DFT results

| formula | space group | system | functional | remark | result | measured |
|---|---|---|---|---|---|---|
| monoclinic Ca3Ni2Sn4 | C2/m | (010) face, 9.1 Å thick film | PBEsol | - | density of electronic states g(E) within roughly 0.2 eV on either side of the Fermi level 0.629 states/eV per atom | - |
| orthorhombic Sr4Al3Ga3 | Amm2 | - | PBEsol | - | transverse wave speed c_T in a polycrystalline solid 2.624 km/s; θ_D from the mean sound velocity 284.1 K | - |
| Hf3Ni7 | P-1 | - | r2SCAN | - | density of electronic states g(E) within roughly 0.4 eV on either side of the Fermi level 0.640 states/eV per atom | - |
| rhombohedral CoGaB2O6 | R-3 | neutral B vacancy, supercell of 40 atoms | r2SCAN | - | average outward displacement of the defect's nearest neighbors 0.119 Å; max. displacement of host atoms 0.175 Å | - |
| tetragonal InAl4PSb4 | I-4 | - | PBEsol | doubtful | ⟨ε_∞⟩ 12.42; n_avg (long-wavelength limit, mean over directions) 3.525 | - |
| Mg2CdHgSe4 | P3m1 | (11-20) surface, 4.3 Å film | r2SCAN+SOC | doubtful: it includes the strain energy of another functional's geometry | surface formation energy 0.32 J/m2 | - |
| Ti2NbCo3 | Imma | (001) surface, 5.9 Å film | HSE06 | - | density of electronic states g(E) within roughly 0.2 eV on either side of the Fermi level 0.628 states/eV per atom | - |
| orthorhombic Ti6Cu4In5Pb | Amm2 | - | r2SCAN | - | density 7.888 g/cm3; mean NN distance 2.699 Å; lattice parameter a 6.186 Å; cell length b 12.44 Å; lattice constant c 7.237 Å; mean bond length at the In site for 12-fold coordination 2.973 Å | - |
| tetragonal La5P4S | I4/mmm | (110) face, 11.9 Å thick film | HSE06 | - | density of electronic states g(E) within roughly 0.2 eV on either side of the Fermi level 0.188 states/eV per atom | - |
| Pb2SSe | Cm | - | WC | doubtful: it includes the strain energy of another functional's geometry | enthalpy of formation -0.53 eV atom⁻¹ | - |
| rutile VO2 | - | Br incorporated on the O sublattice, 1 out of 16 | HSE06 | doubtful: the cells may differ in a second way, such as a distortion that only some of them made, so their differences needn't come from the stated change | substitution energy E_sub 1.67 eV | - |
| cubic PbZn3S4 | P-43m | Li incorporated on the Zn sublattice, 1 out of 12 | HSE06 | - | substitution energy E_sub -0.55 eV | - |
| tetragonal ScPdNi2 | P4/mmm | neutral Pd vacancy, supercell of 32 atoms | PBEsol | doubtful | net μ_spin per cell 2.333 μB | - |
| orthorhombic Si3CGe2 | Imm2 | neutral C interstitial, 30-atom cell, chemical potentials of the pure elements | PET-OMat-S (machine-learned potential) | - | ΔE_f 1.62 eV | - |
| tetragonal MgGeP2 | I-42d | - | HISS | - | calculated widest band gap in the vicinity of the Fermi level 2.367 eV; calculated gap between the highest occupied and lowest unoccupied levels 2.367 eV | MgGeP2 (sphalerite, F-43m): band gap 2.0 eV |
| monoclinic Ba4SbS2 | P2_1/m | neutral Ba interstitial, supercell of 28 atoms | r2SCAN | - | density of electronic states g(E) within roughly 0.4 eV on either side of the Fermi level 0.519 states/eV per atom | - |
| hexagonal NiPo | P6_3/mmc | neutral Po interstitial, supercell of 32 atoms | r2SCAN-L | - | density of electronic states g(E) within roughly 0.4 eV on either side of the Fermi level 0.683 states/eV per atom | - |
| TiNb7Al4C4 | P3m1 | Ge substituting for C (site 2 of 4), 25% Ge | r2SCAN+SOC | - | density of electronic states g(E) within roughly 0.4 eV on either side of the Fermi level 0.439 states/eV per atom | - |
| orthorhombic In5P2As3 | F222 | Sn incorporated on the As sublattice (site 2 of 2), 1 out of 9 | LDA | doubtful: it includes the strain energy of another functional's geometry | substitution energy E_sub 1.36 eV | - |
| orthorhombic BaTeSe | Imm2 | (010) face, 11.0 Å thick film | PBEsol | - | E_vac − E_F 4.33 eV | - |
| zinc-blende ZnTe | - | Sc incorporated on the Zn sublattice, 1 out of 16 | DSH | doubtful: the run may have ended in a false, metastable or unconverged electronic or spin state | calculated widest band gap in the vicinity of the Fermi level 2.238 eV; largest local spin magnetic moment μ_spin 0.030 μB | undoped ZnTe (F-43m): band gap 2.26 eV |
| monoclinic Hf3TiS2Se4Te2 | Cm | - | r2SCAN+D3(BJ) | - | enthalpy of formation -1.41 eV atom⁻¹ | - |
| monoclinic RbGeH3 | P2_1/m | - | PET-OMat-S+D3(BJ) (machine-learned potential) | - | bulk modulus 14 GPa | - |
| orthorhombic Ge3Si | Pmm2 | (010) face, H-terminated 6.5 Å slab | LDA | - | calculated electronic band gap 0.90 eV | - |
| MgTi5 | P-6m2 | - | r2SCAN+rVV10 | - | density of electronic states g(E) within roughly 0.2 eV on either side of the Fermi level 0.866 states/eV per atom | - |
| rhombohedral FeNi6 | R-3 | (10-11) face, 8.2 Å thick film | PBEsol | - | surface formation energy 2.81 J/m2 | - |
| tetragonal AcOBr | P4/nmm | (100) face, 10.7 Å thick film | PBEsol | - | surface formation energy 0.70 J/m2 | - |
| monoclinic SrPb2O2Cl2 | C2/m | - | TASK | - | effective mass of electrons 0.70 m₀ | - |
| LuCuAs2 | P4/nmm | (100) surface, 5.7 Å film | HSE06 | - | E_vac − E_F 4.66 eV | - |
| low-pressure Mg3BN3 | - | Ga incorporated on the B sublattice, 1 out of 8 | HSE06 | - | lattice parameter a 3.531 Å; lattice constant c 16.29 Å; average distance from the dopant site to its 2 nearest neighbors 1.729 Å; lattice volume change on a per-atom basis 1.543 % | - |
| tetragonal TiVO4 | I4_1md | - | HSE06 | - | density of electronic states g(E) within roughly 0.4 eV on either side of the Fermi level 0.000 states/eV per atom; largest local spin magnetic moment μ_spin 0.848 μB | - |
| tetragonal TaRu2RhAl2 | P4mm | neutral Rh on the Ru site (site 2 of 4), supercell of 48 atoms | r2SCAN | - | density of electronic states g(E) within roughly 0.4 eV on either side of the Fermi level 0.528 states/eV per atom | - |